Simulation summary

1. tetragonal YZr$_4$N$_4$ (yttrium zirconium nitride) (I4/m): DFT (r2SCAN) volume 14 Å^3/atom
2. Mg2Al2Se5 (P-3m1): r2SCAN+rVV10 volume 23 Å^3/atom
3. Ni3Sb2Te2 (Cm): r2SCAN+rVV10 volume 20 Å^3/atom
4. Cd3BeTe4 (P-43m): hybrid DFT (HSE06) volume 32 Å^3/atom
5. fluorite thorium oxide: r2SCAN+rVV10 volume 15 Å^3/atom; vs lab value: volume 14.57 Å³/atom (diffraction)
6. Hf2Nb2C3 (C2/m): DFT (r2SCAN) volume 13 Å^3/atom
7. monoclinic Cu$_2$Ga$_2$Te$_3$Se (C2): hybrid DFT (HSE06) volume 26 Å^3/atom
8. orthorhombic Ca$_2$LaIr intermetallic (Pnma): vdW-DF-cx volume 29 Å^3/atom
9. Li5Sn2 (R-3m): r2SCAN+rVV10 volume 18 Å^3/atom; vs lab value: volume 18.37 Å³/atom (diffraction)
10. hexagonal Ba$_3$Ca intermetallic (P6$_3$/mmc): DFT (r2SCAN) volume 60 Å^3/atom
11. tetragonal CdBeGe$_2$N$_4$ (I$\bar{4}$): DFT (r2SCAN) volume 11 Å^3/atom
12. stannite AZTS: hybrid DFT (HSE06) volume 23 Å^3/atom
13. LiSiB (P63mc): r2SCAN+rVV10 volume 10 Å^3/atom
14. tetragonal SrMg$_4$Sn$_2$ intermetallic (P4$_2$/mnm): DFT (r2SCAN) volume 26 Å^3/atom
15. LiScSi$_2$O$_6$ clinopyroxene (C2/c): hybrid DFT (HSE06) volume 11 Å^3/atom; vs lab value: volume 11.01 Å³/atom (diffraction)
16. rhombohedral aluminium arsenite (R$\bar{3}$): DFT (r2SCAN) volume 13 Å^3/atom
17. Sr3Ga4O9 (P-1): r2SCAN0 volume 15 Å^3/atom
18. β-SnS (Cmcm): r2SCAN+rVV10 volume 24 Å^3/atom; vs lab value: SnS (Pnma): volume 24.54 Å³/atom (diffraction)
19. orthorhombic TiNbB$_4$ (titanium niobium boride) (Immm): DFT (r2SCAN) volume 9 Å^3/atom
20. Th3OsPt2 (Pnma): DFT (r2SCAN) volume 25 Å^3/atom
21. monoclinic AgMgInSe$_3$ (silver magnesium indium selenide) (Cm): r2SCAN+rVV10 volume 27 Å^3/atom
22. ZnIn4P4S (R3m): r2SCAN+rVV10 volume 24 Å^3/atom
23. 1T-germanium(II) iodide: rev-vdW-DF2 volume 36 Å^3/atom; vs lab value: GeI2 (P-6m2): volume 32.94 Å³/atom (diffraction)
24. rock-salt NbC (Fm-3m): DFT (r2SCAN) volume 11 Å^3/atom; vs lab value: volume 11.16 Å³/atom (diffraction)